According to DFT-HSE06, C11H16N4O (space group P-1) has a calculated smallest direct band-gap energy Eg,dir of 4.80 eV and a calculated band gap in the presence of spin-orbit coupling of 4.71 eV.
At the DFT-HSE06 level, monoclinic Y2SrF8 (space group C2) shows a calculated smallest direct band-gap energy Eg,dir of 8.94 eV and a calculated band gap in the presence of spin-orbit coupling of 8.94 eV.
According to DFT-HSE06, Sr2ZnRuO6 (space group I4/m) has a calculated smallest direct band-gap energy Eg,dir of 0.48 eV.
At the DFT-HSE06 level, trigonal Ba3Ge6O9N4 (space group P3) shows a calculated smallest direct band-gap energy Eg,dir of 4.87 eV and a calculated band gap in the presence of spin-orbit coupling of 4.76 eV.
At the DFT-HSE06 level, hexagonal AlInO3 (space group P63/mmc) shows a calculated smallest direct band-gap energy Eg,dir of 4.39 eV and a calculated band gap in the presence of spin-orbit coupling of 4.06 eV.
At the DFT-HSE06 level, trigonal AmCs2Br6 (space group P-3m1) shows a calculated smallest direct band-gap energy Eg,dir of 0.85 eV.
At the DFT-HSE06 level, BaAgScSe3 (space group Pnma) shows a calculated smallest direct band-gap energy Eg,dir of 1.57 eV and a calculated band gap in the presence of spin-orbit coupling of 1.54 eV.
According to DFT-HSE06, monoclinic BeSiAsP (space group Cc) has a calculated smallest direct band-gap energy Eg,dir of 1.71 eV and a calculated band gap in the presence of spin-orbit coupling of 1.66 eV.
As measured, CsCu5S3 (Pmma) has a band gap of 1.41 eV (UV-vis diffuse reflectance). At the DFT-HSE06 level, CsCu5S3 (space group Pmma) shows a calculated smallest direct band-gap energy Eg,dir of 1.26 eV and a calculated band gap in the presence of spin-orbit coupling of 1.24 eV.
According to DFT-HSE06, monoclinic In5FrS8 (space group C2/m) has a calculated smallest direct band-gap energy Eg,dir of 2.32 eV, a calculated band gap in the presence of spin-orbit coupling of 2.26 eV and a calculated lowest direct energy gap with spin–orbit effects of 2.32 eV.
At the DFT-HSE06 level, hexagonal RhAgS2 (space group P63/mmc) shows a calculated smallest direct band-gap energy Eg,dir of 1.99 eV and a calculated band gap in the presence of spin-orbit coupling of 1.61 eV.
According to DFT-r2SCAN, tetragonal Am2Be2SiO7 (space group P-421m) has a calculated smallest direct band-gap energy Eg,dir of 0.69 eV and a calculated band gap in the presence of spin-orbit coupling of 0.41 eV.
According to DFT-HSE06, RbEr(SO4)2 (space group P-3) (remark: 4f levels left out) has a calculated smallest direct band-gap energy Eg,dir of 7.68 eV.
At the DFT-HSE06 level, tetragonal MnCuSbO6 (space group P42nm) shows a calculated smallest direct band-gap energy Eg,dir of 2.01 eV and a calculated band gap in the presence of spin-orbit coupling of 1.80 eV.
According to DFT-HSE06, TlSc2I6 (space group C2/m) has a calculated smallest direct band-gap energy Eg,dir of 1.17 eV and a calculated band gap in the presence of spin-orbit coupling of 1.10 eV.
According to DFT-HSE06, orthorhombic FeCeRbS3 (space group Cmcm) has a calculated smallest direct band-gap energy Eg,dir of 1.17 eV.
At the DFT-HSE06 level, monoclinic W2GaLiO8 (space group P2/c) shows a calculated smallest direct band-gap energy Eg,dir of 4.75 eV, a calculated band gap in the presence of spin-orbit coupling of 4.70 eV and a calculated lowest direct energy gap with spin–orbit effects of 4.74 eV.
According to DFT-HSE06, monoclinic VU2S6 (space group P21/c) has a calculated smallest direct band-gap energy Eg,dir of 0.51 eV.
At the DFT-HSE06 level, monoclinic NbP2NCl12 (space group C2/c) shows a calculated smallest direct band-gap energy Eg,dir of 3.62 eV and a calculated band gap in the presence of spin-orbit coupling of 3.56 eV.
According to DFT-r2SCAN, InTaO4 (space group C2/m) has a calculated smallest direct band-gap energy Eg,dir of 4.67 eV and a calculated band gap in the presence of spin-orbit coupling of 4.12 eV.
According to r2SCAN+rVV10, triclinic C14H22O4 (space group P-1) has a calculated smallest direct band-gap energy Eg,dir of 3.33 eV.
According to DFT-HSE06, monoclinic NbInSrO5 (space group C2/c) has a calculated smallest direct band-gap energy Eg,dir of 4.20 eV and a calculated band gap in the presence of spin-orbit coupling of 4.18 eV.
According to r2SCAN+rVV10, triclinic InRbBr6 (space group P1) has a calculated smallest direct band-gap energy Eg,dir of 2.49 eV.
According to DFT-HSE06, Bi2NiPdO6 (space group P21/c) has a calculated smallest direct band-gap energy Eg,dir of 1.81 eV and a calculated band gap in the presence of spin-orbit coupling of 1.76 eV.
According to DFT-HSE06, orthorhombic Tl2FrF7 (space group Cmmm) has a calculated smallest direct band-gap energy Eg,dir of 3.94 eV, a calculated band gap in the presence of spin-orbit coupling of 3.36 eV and a calculated lowest direct energy gap with spin–orbit effects of 3.60 eV.
According to DFT-HSE06, Li2CuF5 (space group C2/c) has a calculated smallest direct band-gap energy Eg,dir of 3.78 eV.
At the DFT-HSE06 level, monoclinic AgYCl4 (space group P2/m) shows a calculated smallest direct band-gap energy Eg,dir of 4.04 eV and a calculated band gap in the presence of spin-orbit coupling of 4.02 eV.
At the DFT-HSE06 level, orthorhombic PtCoBi2O8 (space group Cmmm) shows a calculated smallest direct band-gap energy Eg,dir of 0.48 eV.
According to DFT-r2SCAN, tetragonal BeSrPF (space group P4/nmm) has a calculated smallest direct band-gap energy Eg,dir of 1.70 eV.
According to DFT-HSE06, CoCl2·4H2O (space group P21/c) has a calculated smallest direct band-gap energy Eg,dir of 4.89 eV.
At the DFT-HSE06 level, hexagonal RaAlBO3F2 (space group P63/m) shows a calculated smallest direct band-gap energy Eg,dir of 7.93 eV, a calculated band gap in the presence of spin-orbit coupling of 7.70 eV and a calculated lowest direct energy gap with spin–orbit effects of 7.86 eV.
According to r2SCAN+rVV10, PbPtCl6 (space group R-3m) has a calculated smallest direct band-gap energy Eg,dir of 1.78 eV and a calculated band gap in the presence of spin-orbit coupling of 1.54 eV.